Computed values

1. Cs2KRbAu2P2 [Pm, no. 6]: r2SCAN+D3(BJ)-ATM computed energy gap 0.99 eV
2. InScAl3Sb5 [Imm2]: DFT (PBEsol) hole effective mass (harmonic mean over directions) 0.386 m_0, shear modulus (VRH average) 8.97 GPa, VRH Young's modulus 25.37 GPa, ν (Hill average) 0.414, isotropic aggregate VP 3.688 km s⁻¹
3. Cr7Ge [Pm-3, no. 200], +1% biaxial strain in the (001) plane: r2SCAN+SOC atomic volume 11.8 A^3/atom
4. BaVSbO6 [P312, no. 149]: MS1 ΔHf -2.32 eV atom⁻¹
5. L10 NiPt [P4/mmm, no. 123]: r2SCAN+SOC electronic DOS in a window of about ±0.2 eV centered on the Fermi energy 1.037 states/eV per atom, maximum site-projected spin moment 0.891 μ_B, maximum absolute site-resolved orbital moment m_orb 0.075 μ_B [measured: Ni0.5Pt0.5 (alloy, Fm-3m): ordered moment = 0.28 μB (for Ni, magnetic diffuse neutron scattering)]
6. NbRu7 [Fmm2]: DFT (r2SCAN) ρ(300 K) 19.2 uOhm cm
7. AuCd [Pnma, no. 62]: DFT (LDA) (remark: doubtful: it includes the strain energy of another functional's geometry) ΔHf -0.18 eV atom⁻¹ [measured: AuCd (Pm-3m): formation enthalpy = -37.8 kJ/mol]
8. SrMgPtGe2 [I-4m2, no. 119], +2.25% biaxial strain in the (001) plane, other dimensions held: HSE12 (remark: without LO-TO splitting) highest-frequency Γ mode without LO–TO splitting 274 1/cm
9. TiVMo2O6 [R3, no. 146], +2.4% biaxial strain in the (0001) plane: DFT (r2SCAN) (remark: doubtful: the cells may be in different spin or electronic states, so their differences needn't come from the stated change) electronic DOS in a window of about ±0.2 eV centered on the Fermi energy 0.335 states/eV per atom, DOS spin polarization near EF 68.22 %, maximum site-projected spin moment 1.499 μ_B, E_strained − E_unstrained 50.68 meV atom⁻¹, mean in-plane stress σ∥ (positive = tensile) 1.386 GPa
10. Cd3ZnSe3Te [Cm, no. 8], -0.75% uniaxial strain along [100]: hybrid DFT (HSE06) lattice parameter a 15.95 Å, cell length b 4.337 Å, c 7.530 Å, crystallographic density Dx 5.512 g/cm3, nearest-neighbor distance averaged over all atoms 2.595 Å, distance from tellurium to the closest atom in its first coordination shell 2.650 Å
11. Sr2ThAg2S5 [C2/m, no. 12]: r2SCAN+D4 hole effective mass (harmonic mean over directions) 0.847 m_0
12. Ni2SiO4 spinel, +1.5% biaxial strain in the (111) plane: rigid-ion Morse (force field) lowest zone-center optical phonon frequency (negative if imaginary) 150.1 1/cm
13. InGa2BP4 [R3m, no. 160]: DFT (PBEsol) (remark: without LO-TO splitting) highest-frequency Γ mode without LO–TO splitting 707 1/cm
14. pyrite-type GeN2 [Pa-3], at 15 GPa: DFT (r2SCAN) lowest zone-center optical phonon frequency (negative if imaginary) 237.3 1/cm, average electronic part of the relative permittivity 6.312, long-wavelength index of refraction (isotropic average) 2.512, birefringence Δn (ne − no) 0.000
15. CaAgGaAl2 [I4mm]: DFT (PBEsol) computed energy gap 0.00 eV
16. BaPtZnIn [R3m, no. 160]: DFT (r2SCAN) lattice parameter a 4.507 Å, c 18.19 Å, crystallographic density Dx 7.982 g/cm3, nearest-neighbor distance averaged over all atoms 2.883 Å
17. HgRh2O4 [Fd-3m, no. 227]: DFT (PBEsol) (remark: without LO-TO splitting) highest-frequency Γ mode without LO–TO splitting 580 1/cm
18. MgZrZnSn [Pmmm]: PET-MAD-S 1.6 (machine-learned potential) lowest zone-center optical phonon frequency (negative if imaginary) 105.0 1/cm
19. MnNi5 [Cmmm]: hybrid DFT (HSE06) compression modulus 139 GPa
20. In3AlSb4 [R3m, no. 160]: MS-PBEl ΔHf -0.12 eV atom⁻¹
21. Cu2GaAlTe2Se2 [C2]: mBJ (remark: doubtful) me* 0.18 m_0
22. Sr2Au2InAg [P1, no. 1]: DFT (r2SCAN) atomic volume 25.9 A^3/atom
23. Rb2KInBr4 [P2/m, no. 10]: MACE-MPA-0 (machine-learned potential) (remark: without LO-TO splitting) highest-frequency Γ mode without LO–TO splitting 105 1/cm
24. LaSbO4 [Cmmm]: DFT (r2SCAN) crystallographic density Dx 6.042 g/cm3, nearest-neighbor distance averaged over all atoms 2.055 Å, lattice parameter a 7.214 Å, cell length b 7.495 Å, c 3.301 Å, ⟨dNN⟩ (La site, 6-fold coordination) 2.388 Å